Computed values

CsPt2Se3 in R-3m, +1% biaxial strain parallel to (0001)
functional: LDA
V/N: 27.2 A^3/atom

RbAgSe in F-43m
functional: SevenNet-l3i5 (machine-learned potential)
V/N: 31.8 A^3/atom

Ge9Si in R3m, -0.5% biaxial strain in the (0001) plane
functional: GFN1-xTB (tight binding)
V/N: 24.0 A^3/atom

cubic TiH2
functional: PBEsol
V/N: 7.0 A^3/atom
observed: volume = 7.25 Å³/atom (diffraction)

MnFe2 in C2/m, -1.5% axial strain in the [100] direction
functional: PBEsol
remark: doubtful
V/N: 10.3 A^3/atom

ordered Ge0.5Si2.5N4 in Pm, -2.25% axial strain in the [001] direction
functional: PET-MAD-S 1.6 (machine-learned potential)
V/N: 10.6 A^3/atom

BeCd2S2Se in P3m1
functional: PBE
V/N: 23.1 A^3/atom

WSeO6 in P4mm
functional: PBEsol
V/N: 13.0 A^3/atom

MgZn2O3 in P63mc
functional: PBEsol
V/N: 11.8 A^3/atom

ordered Ge0.75Si0.25O2 in Cmmm
functional: PBE
V/N: 9.3 A^3/atom

MnBr2 in C2/m, pressurized to 1.5 GPa
functional: LDA
V/N: 23.3 A^3/atom

ordered CdSe0.5Te0.5 in R3m
functional: PET-OMat-S (machine-learned potential)
V/N: 33.1 A^3/atom

ordered Sn0.75Ge0.25O in Cm
functional: LDA
V/N: 15.7 A^3/atom

hcp Re, +3% biaxial strain parallel to (11-20)
functional: PET-OMat-S (machine-learned potential)
V/N: 15.6 A^3/atom
observed: unstrained Re (P63/mmc): volume = 14.71 Å³/atom (diffraction)

Ru, pressurized to 4 GPa
functional: GFN1-xTB (tight binding)
V/N: 13.8 A^3/atom
observed: Ru (P63/mmc) at ambient pressure: volume = 13.57 Å³/atom (diffraction)

ZrH4 in C2/c
functional: rev-vdW-DF2
V/N: 97.0 A^3/atom

ordered W0.25Mo0.75S2 in P-6m2
functional: LDA
V/N: 16.8 A^3/atom

Sr3HfTiO7 in I4mm
functional: r2SCAN
V/N: 13.8 A^3/atom

InGaScAs3 in P3m1
functional: PBE
V/N: 27.4 A^3/atom

YInO3 in R32
functional: LDA
V/N: 13.3 A^3/atom
observed: YInO3 (P63cm): volume = 13.86 Å³/atom (diffraction)

La5Bi3 in P63/mcm
functional: PBE
V/N: 34.6 A^3/atom

3R-GaSe, +1% biaxial strain parallel to (0001)
functional: r2SCAN+D3(BJ)
V/N: 24.8 A^3/atom
observed: unstrained GaSe (P63/mmc): volume = 24.13 Å³/atom (diffraction)

ordered In0.4Ga0.4Al0.2Sb in F222
functional: PET-OMAD-S (machine-learned potential)
V/N: 31.0 A^3/atom

ordered Mg0.5Zn0.5O in Pmn21
functional: PET-OMat-S (machine-learned potential)
V/N: 12.9 A^3/atom